Computed values

Q: What does SCAN give for orthorhombic platinum silicide ([001] axis strained uniaxially by +3%)?
A: The N(E) within ~0.2 eV of E_F is 0.244 states/eV per atom.

In the lab, In (I4/mmm) shows a volume of 26.02 Å³/atom (diffraction).
Task: estimate the GGA-PBEsol result for fcc indium.
Answer: atomic volume 25.5 Å3/atom